DFT results

Fe2 Ga3 Mn4 (space group I4/mmm) by DFT (r2SCAN) => ρ 7.27 g/cm3, formation energy ΔEcp relative to the most competing phases 83 meV/atom, cohesive energy 3.51 eV/atom, N(EF) 0.47 per eV per atom
Nd1 Si4 Sr1 (space group I-4m2) by isotropic Eliashberg theory in r²SCAN => Tc (isotropic Migdal–Eliashberg) 2.1 K
magnesium niobate (space group Pbcn) by PBE0 => atomic volume 11.3 Å3/atom; vs measured: volume = 11.31 Å³/atom (diffraction)
Ir1 Sb1 (space group P63/mmc) by DFT (r2SCAN) => atomic volume 19.5 Å3/atom
chromium oxyhydroxide (space group Pmn21) by r²SCAN+U (remark: without scattering by spins) => lattice thermal conductivity along the a axis at 300 K from the Boltzmann transport equation with r2SCAN+U 63.63 W m-1 K-1, b-axis lattice thermal conductivity κl at T = 300 K from Boltzmann transport theory at the r²SCAN+U level 40.38 W m-1 K-1, κph ∥ c (300 K, BTE, r2SCAN with Hubbard U) 49.10 W m-1 K-1, largest eigenvalue of κ_lat (r2SCAN+U, phonon BTE, T = 300 K) 63.63 W m-1 K-1, r2SCAN+U BTE mean phonon thermal conductivity at 300 K neglecting phonon-isotope scattering 51.88 W m-1 K-1
scandium disilicate (space group P21/c) by hybrid DFT (HSE06) => theoretical band-gap energy 6.64 eV
Al1 Fe2 Mo1 (space group Fm-3m), no spin by DFT (r2SCAN) => incompressibility 249 GPa
N2 O11 Zr7 (space group P1) by DFT (r2SCAN) => shear elastic modulus 95 GPa, Young's modulus 246 GPa
B2 Fe1 In1 O6 (space group R-3) by r²SCAN+U => ρ 4.91 g/cm3, formation energy ΔEcp relative to the most competing phases 3 meV/atom
Ge1 Sb1 Te3 (space group R-3) by vdW-DF-cx => E_form -0.07 eV/atom
Ga4 Mg3 O9 (space group P-1) by hybrid DFT (HSE06) => atomic volume 12.3 Å3/atom
ordered Mg0.25Cd0.75S (space group P-43m), temperature: 300, mass of: Cd, mass: 200.6 by Boltzmann equation in r²SCAN, with Cd's mass set to 200.6 => wave-like tunneling fraction of the lattice thermal conductivity at 300 K from the Boltzmann transport equation in r2SCAN with the mass of one element altered 1.62 %, relative weight of four-phonon processes in the scattering of heat-conducting phonons at 300 K after changing the mass of one atomic species (r2SCAN Boltzmann transport) 24.4 %, mean free path Λ50 at which the normalized cumulative κ_lat reaches 0.5 (r²SCAN BTE, one element's mass modified, T = 300 K) 139.1 nm, a-axis lattice thermal conductivity κ_lat at 300 K with mass substitution on one element (r2SCAN, phonon BTE) 6.96 W m-1 K-1, b-axis lattice thermal conductivity at 300 K (BTE, r2SCAN) with the atomic mass of one element changed 6.96 W m-1 K-1, c-axis lattice thermal conductivity at 300 K from the Boltzmann transport equation in r2SCAN with the atomic mass of one element altered 6.96 W m-1 K-1